Calculated properties

Compound  Space group  Case  Method  Remark  Top optical phonon [cm⁻¹]  experiment
monoclinic Ni5Pt2Fe3  C2/m, No. 12  -  PET-OMat-S (machine-learned potential)  without LO-TO splitting  279  -
rhombohedral Cr3MoSi4  R3, No. 146  -  MACE-MPA-0 (machine-learned potential)  without LO-TO splitting  418  -
tetragonal GaSc5N6  P4/mmm, No. 123  on the lattice of Sc5InN6  PBEsol  without LO-TO splitting  633  -
rutile PbO2  -  -  r2SCAN  without LO-TO splitting  637  highest zone-centre phonon = 653 cm⁻¹ (Raman)
tetragonal CaSrPBr  P4/mmm, No. 123  -  PET-MAD-S 1.6 (machine-learned potential)  without LO-TO splitting  219  -
trigonal Mg3SSeTe  P3m1, No. 156  -  PW91  without LO-TO splitting  345  -
rock-salt ZrN  -  -  PBEsol  without LO-TO splitting  504  -
orthorhombic GaInNAs  Pmm2, No. 25  -  PBEsol  without LO-TO splitting  442  -